First-principles data

According to PBEsol, MoP₂Si₂Ta (P4mm) has a density of states N(E) averaged over approximately E_F ± 0.2 eV of 0.350 states/eV per atom, a G_Hill of 120.4 GPa, a VRH Young's modulus of 299.7 GPa, a second-order elastic constant C11 of 311.1 GPa, a second-order elastic constant C12 of 131.6 GPa and a second-order elastic constant C13 of 117.8 GPa.
According to PBEsol, Tl3IBr2 (Immm) (remark: doubtful) has a m_e* of 0.29 m₀.
At the mBEEF level, GaNi₂Pt (P4/mmm) shows a density of states N(E) averaged over approximately E_F ± 0.2 eV of 0.439 states/eV per atom, a Fermi velocity averaged over the Fermi surface of 3.601 10⁵ m/s, a degree of spin polarisation around E_F of -49.71 % and a highest spin magnetic moment among all atomic sites of 0.542 Bohr magnetons.
At the rVV10 level, S₂Te₂TiW (P6̄m2) shows a volume of 23 Å³/atom.
At the MACE-MPA-0 (machine-learned potential) level, Be₂GeP₄Pb (I4̄) shows a bulk modulus K of 72 GPa.
According to HSE06, ordered Zr₁.₅Ti₀.₅Pd (Amm2) has a theoretical band gap of 0.0 eV.
According to LDA, ordered Si₀.₅Sn₀.₅ (P6₃mc) (-1.5% (0001) biaxial strain, out-of-plane dimension fixed) (remark: without LO-TO splitting) has a highest optical phonon frequency at Γ of 370 1/cm.
At the PBEsol level, HfO₈Sn₃ (P2/m) shows a lowest Γ-point phonon frequency excluding acoustic modes (imaginary reported as negative) of 89.03 1/cm, a directionally averaged lattice thermal conductivity κ_L at 300 K of 24.24 W/(m·K) and an orientation-averaged phonon thermal conductivity at 300 K for isotopically pure material of 24.89 W/(m·K).
According to r2SCAN+D3(BJ), HfS2 (R-3m) (+0.5% uniaxial strain along [0001]) has a ΔE vs. the undeformed cell of 0.010 meV atom⁻¹ and a stress along the uniaxial loading direction (positive for tension) of 0.164 GPa.
According to GAM, ordered CsBr₀.₇₅I₀.₂₅ (Cmmm) has a m_e* of 0.36 m₀.
At the HSE06 level, BiMoN₃ (Pmc2₁) (same cell size and shape as YMoN₃) shows a theoretical E_g^dir of 1.483 eV.
According to r2SCAN, Hg₄MgSe₄Te (I4̄m2) has a lowest Γ-point phonon frequency excluding acoustic modes (imaginary reported as negative) of 10.52 1/cm.
According to LDA, LaPt3P (P4mm) has a formation enthalpy of -1.1 eV per atom.
According to HSE06, Al₃As₂InP₂ (R3m) has a theoretical E_g^dir of 2.487 eV.
According to mTASK, BiGaSe₄ (Cmmm) has a density of states N(E) averaged over approximately E_F ± 0.2 eV of 0.703 states/eV per atom.
At the HSEsol level, Au₂CaYZn₂ (C2/m) shows a density of states N(E) averaged over approximately E_F ± 0.4 eV of 0.507 states/eV per atom.
According to MACE-MPA-0 (machine-learned potential), rocksalt CdS (biaxially strained by +2% in the (111) plane) has a volume of 21 Å³/atom. Measurements on unstrained CdS (F-43m) find a volume of 24.81 Å³/atom (diffraction).
At the SevenNet-l3i5 (machine-learned potential) level, Mg₄S₄TeZn (I4̄) shows a second-order elastic constant C44 of 25.71 GPa, a frequency of the highest optical mode at Γ in the computed cell of 331.4 1/cm, an energy relative to the composition-weighted average of Zn₅S₄Te and Mg₅S₄Te in their I4̄ forms of 16.60 meV atom⁻¹, a ν_VRH of 0.337, a longitudinal sound velocity v_l (polycrystalline) of 5.179 km s⁻¹ and a polycrystalline transverse sound velocity of 2.568 km s⁻¹.
At the PBEsol level, AlBO₄Zn (I4̄) (under an applied pressure of 12 GPa) shows a theoretical band gap of 4.4 eV.
At the rMS-RPBEl level, CN₃TiV₃ (Pm3̄m) shows a volume of 9 Å³/atom.
At the PBEsol level, AlGaPSb (P3m1) shows a formation enthalpy of -0.2 eV per atom.
According to GFN1-xTB (tight binding), Al₂GaP₃ (I4̄m2) has a volume of 22 Å³/atom.
At the rVV10 level, ordered Sn₀.₅Ge₀.₅O (P4/nmm) (uniaxially strained by +2% along [100], zero transverse strain) shows a lowest Γ-point phonon frequency excluding acoustic modes (imaginary reported as negative) of -113.1 1/cm.
According to GFN1-xTB (tight binding), Ge2SiC (P-4m2) (at 12 GPa) has a density of states N(E) averaged over approximately E_F ± 0.2 eV of 0.092 states/eV per atom.
According to HSE12, LiSeS7 (Cm) has a density of states N(E) averaged over approximately E_F ± 0.2 eV of 0.224 states/eV per atom.
According to vdW-DF3-opt2, ordered Al₀.₅Ga₀.₅ (R3̄m) (same cell size and shape as MgGa) has a density of states N(E) averaged over approximately E_F ± 0.2 eV of 0.385 states/eV per atom and a Fermi velocity averaged over the Fermi surface of 13.68 10⁵ m/s.
At the r2SCAN level, Hf2SiO (P63/mmc) shows a volume of 14 Å³/atom.
At the PET-OMAD-S (machine-learned potential) level, LuS₂Tl (R3̄m) shows a bulk modulus K of 50 GPa.
According to LDA, GaNTi₆ (R3̄) (remark: doubtful: it includes the strain energy of another functional's geometry) has a formation enthalpy of -0.7 eV per atom.
According to PBEsol, ordered Sn₀.₂₅Ge₀.₇₅ (P4̄m2) (biaxially strained by +0.5% in the (001) plane) has a theoretical band gap of 0.0 eV.
According to SOGGA, Ni₂PdPt (P4/mmm) has a formation enthalpy of 0.0 eV per atom.
At the rMGGAC level, cubic Ca₂Si (+3% strain applied along the [001] axis) shows a theoretical E_g^dir of 0.830 eV. Measurements on unstrained Ca2Si (Pnma) find a band gap of 0.9 eV (298 K).